Computed values

| Crystal | Symmetry | Case | expt. | Theory | Result |
|---|---|---|---|---|---|
| Er2Co2Al | Immm | - | - | DFT-r2SCAN | shear modulus 35 GPa; Young's modulus of elasticity 92 GPa |
| LiCaPO4 | Cmcm | - | - | DFT-r2SCAN | ΔEf -2.88 eV per atom |
| half-Heusler LiMgSb | - | - | - | DFT-HSE06 | calculated smallest direct band-gap energy Eg,dir 2.26 eV; calculated fundamental gap including spin–orbit effects 1.27 eV |
| monoclinic Fe5Co4Ge | C2/m | (510) slab | - | DFT-r2SCAN | specific surface energy 2.40 J/m2 |
| rhombohedral Ba3Y4O9 | R32 | - | Ba3Y4O9 (R3): band gap = 5.59 eV (powder, diffuse reflectance) | DFT-HSE06 | calculated band gap 4.82 eV |
| cubic Ti6PtSb | Pm-3 | (111) slab | - | DFT-r2SCAN | specific surface energy 1.95 J/m2 |
| beta-CsBiS2 | - | - | - | derived from the RPA on the volume (on r2SCAN's orbitals) | RPA mass density 5.09 g/cc |
| monoclinic Y2TiWO8 | C2 | - | - | DFT-r2SCAN | shear modulus 70 GPa; Young's modulus of elasticity 183 GPa |
| PrSn2 | Cmmm | - | - | r2SCAN+rVV10 | ΔEf -0.73 eV per atom |
| cubic Fe3Sn | Pm-3m | double counting: fixed, bands: r2scan, kelvin: 600 | - | r2SCAN+DMFT at 600 K with a fixed double counting, paramagnetic | energy gap from paramagnetic DMFT 0.0 eV; largest dynamically screened local magnetic moment along a single axis in the paramagnetic phase (DMFT) 1.91 μB; largest single-axis instantaneous local moment from dynamical mean-field theory 2.39 μB |
| tetragonal FeNi5P | P4/mmm | (001) slab | - | DFT-r2SCAN | work function 5.36 eV |
| LaNiSb | P63/mmc | - | - | DFT-r2SCAN | ρ 7.42 g/cc; formation energy with respect to competing phases 55 meV per atom; cohesive energy 4.68 eV per atom; DOS at EF 0.34 per eV per atom |
| Ca3V2O8 | C2/m | - | Ca3V2O8 (R3c): optical gap = 3.5 eV (fundamental absorption boundary, optical absorption) | DFT-HSE06 | calculated smallest direct band-gap energy Eg,dir 5.25 eV |
| tetragonal Li2Sr2Nb3O10 | I4/mmm | (001) slab | - | DFT-r2SCAN | specific surface energy 0.83 J/m2 |
| trigonal AlSiSe3 | P-31m | - | - | r2SCAN+rVV10 | K0 37 GPa |
| β-Li3TaO4 | - | - | - | DFT-r2SCAN | total magnetic moment per atom 0.00 Bohr magnetons per atom |
| monoclinic SrTeO3 | P21/c | - | SrTeO3 (C2): volume = 17.89 Å³/atom (295 K, diffraction) | DFT-r2SCAN | volume per atom 17.2 A^3/atom |
| ZrNb2C3 | P-3m1 | - | - | DFT-r2SCAN | shear modulus 204 GPa; Young's modulus of elasticity 493 GPa |
| tetragonal MnGa3 | P42/mnm | - | - | r2SCAN+DMFT at 600 K with a fixed double counting, paramagnetic | energy gap from paramagnetic DMFT 0.0 eV; largest single-axis instantaneous local moment from dynamical mean-field theory 2.07 μB; largest dynamically screened local magnetic moment along a single axis in the paramagnetic phase (DMFT) 0.80 μB |
| Sr2HCl2F | P4/nmm | - | - | DFT-r2SCAN | total magnetic moment per atom 0.00 Bohr magnetons per atom |
| orthorhombic YTaN2 | Pnma | (102) slab | - | DFT-r2SCAN | work function 2.50 eV |
| CuPt-ordered GaAlAs2 | R3m | (11-20) surface | - | DFT-r2SCAN | ionization energy 5.39 eV |
| tetragonal Al2GeS | I-42d | - | - | DFT-HSE06 | calculated smallest direct band-gap energy Eg,dir 2.14 eV |
| monoclinic CF4 | C2/c | - | - | G0W0@r2SCAN | calculated G0W0+SOC direct band gap 15.67 eV; calculated difference between the direct and fundamental band gaps (G0W0+SOC) 0.08 eV |